First-principles data

At the r²SCAN level, BiScS3 [P21/m] shows an atomic volume of 24.9 Å^3/atom.
When LiVS2 (P-3m1) is measured, the volume is 15.19 Å³/atom (diffraction). At the PBEsol level, LiVS2 [R3m] shows an atomic volume of 14.0 Å^3/atom.
At the r²SCAN level, NaAsP2S6 [No. 1] shows an atomic volume of 24.1 Å^3/atom.
At the r²SCAN level, Zr2Nb2In [No. 139] shows an atomic volume of 20.9 Å^3/atom.
According to r²SCAN, SrLa2O2(O2)2 [C2/m] has an atomic volume of 15.4 Å^3/atom.
According to r²SCANh, GeWO5 [P-1] has an atomic volume of 10.4 Å^3/atom.
According to r²SCAN, Mn4Fe8GeSi3 [R-3m] has an atomic volume of 11.0 Å^3/atom.
Measurements on Mg2Si (Fm-3m) find a volume of 21.34 Å³/atom (diffraction). At the r²SCAN level, Mg2Si [No. 225] shows an atomic volume of 21.2 Å^3/atom.
At the HSE06 level, LuWB4 [No. 65] shows an atomic volume of 10.2 Å^3/atom.
At the r²SCAN level, BeAl2SiAs4 [I-42m] shows an atomic volume of 20.9 Å^3/atom.
When NiV2O6 (P-1) is measured, the volume is 10.88 Å³/atom (diffraction). At the r²SCAN+U level, NiV2O6 [No. 14] shows an atomic volume of 10.2 Å^3/atom.
According to r²SCAN, Y2WN4 [No. 62] has an atomic volume of 15.4 Å^3/atom.
According to r²SCAN+rVV10, Zn2Ge3Te5 [No. 160] has an atomic volume of 27.7 Å^3/atom.
At the r²SCAN+rVV10 level, KAgAl2S4 [No. 61] shows an atomic volume of 22.1 Å^3/atom.
At the r²SCAN level, AcGaN2 [No. 19] shows an atomic volume of 15.4 Å^3/atom.
Experiment gives K2MgH4 (I4/mmm) a volume of 15.82 Å³/atom (diffraction). According to r²SCAN+rVV10, K2MgH4 [No. 139] has an atomic volume of 15.3 Å^3/atom.
According to PBEsol, Sc3ZrH4S2 [No. 156] has an atomic volume of 12.1 Å^3/atom.
According to r²SCAN+rVV10, BaCdGeS4 [No. 40] has an atomic volume of 26.4 Å^3/atom.
When PbCO3 (Pnma) is measured, the volume is 13.54 Å³/atom (diffraction). At the rev-vdW-DF2 level, PbCO3 [P3221] shows an atomic volume of 14.3 Å^3/atom.
At the PBEsol level, ScMnCo4Al2 [No. 123] shows an atomic volume of 11.9 Å^3/atom.
At the r²SCAN level, Ca7Ge2Bi2 [No. 166] shows an atomic volume of 33.1 Å^3/atom.
According to r²SCAN, Mg2AlTi9N12 [P-3m1] has an atomic volume of 9.4 Å^3/atom.
According to r²SCAN+rVV10, SbNOF6 [No. 199] has an atomic volume of 13.4 Å^3/atom.
According to r²SCAN+rVV10, Cs3NaMgSe2I2 [No. 119] has an atomic volume of 37.3 Å^3/atom.